Simulation summary

Experiment gives V2O5 (Pmmn) an electron affinity of 6.46 eV. DFT-LDA predicts that the (010) surface plane of alpha-vanadium pentoxide (film thickness 5.8 Å) has an electron affinity χ of 5.55 eV.
HSE06@PBE predicts that the (110) surface plane of chalcopyrite silver gallium sulfide [I-42d, No. 122] (film thickness 4.1 Å) has an electron affinity χ of 3.48 eV.
Experimentally, InAs (F-43m) has an electron affinity of 4.9 eV. GGA-PBEsol gives the (11-20) surface plane of wurtzite indium arsenide [P6₃mc, No. 186] (film thickness 6.4 Å) an electron affinity χ of 4.26 eV.
rev-vdW-DF2 gives a nanosheet of monoclinic ZrSn₃S₈ [C2/m, No. 12] (layer count 2) an electron affinity χ of 6.09 eV.
HSE06@PBE gives a nanosheet of rhombohedral BiSbTe₃ [R3m, No. 160] (layer count 3) (remark: doubtful) an electron affinity χ of 4.18 eV.
GGA-PBEsol gives the (11-20) surface of PbCdSSe [R3m] (6.1 Å film) an electron affinity χ of 3.19 eV.
DFT-LDA predicts that a sheet of Hf2ZrS6 [R-3] (1 layer) has an electron affinity χ of 5.42 eV.
As measured, BN (cubic, F-43m) has an electron affinity of -0.3 eV. rSCAN predicts that a nanosheet of hexagonal BN (boron nitride) [P-6m2, No. 187] (layer count 4) (remark: doubtful) has an electron affinity χ of 1.31 eV.
DFT-LDA predicts that the (11-20) surface plane of rhombohedral ZnSiN₂ (zinc silicon nitride) [R3m, No. 160] (film thickness 9.2 Å) has an electron affinity χ of 4.26 eV.
HSE06 hybrid DFT gives the (100) surface plane of orthorhombic ordered SnS₀.₅Se₀.₅ [Pmn2₁, No. 31] (film thickness 4.1 Å) an electron affinity χ of 3.89 eV.
Experiment gives Sb2Se3 (Pnma) an electron affinity of 4.15 eV. rev-vdW-DF2 predicts that a sheet of Sb2Se3 [Pnma] (2 layers) has an electron affinity χ of 4.63 eV.
HSE06@PBE gives a nanosheet of monoclinic MgSn₅O₆ [Pm, No. 6] (layer count 2) (remark: doubtful) an electron affinity χ of 2.74 eV.
r2SCAN meta-GGA predicts that V_Se[0] in a sheet of WSeTe (cell size N_atoms = 36) (remark: doubtful) has an electron affinity χ of 4.27 eV.
DFT-LDA predicts that a nanosheet of monoclinic ordered ScSbS₁.₅Te₁.₅ [Cm, No. 8] (layer count 2) has an electron affinity χ of 4.52 eV.
HSE03 gives the (010) surface of NbVO5 [Cm] (7.4 Å film) an electron affinity χ of 4.78 eV.
HSE06@PBE predicts that the (11-20) surface plane of trigonal CaZrO₃ (calcium zirconate) [P3m1, No. 156] (film thickness 7.1 Å) has an electron affinity χ of 0.89 eV.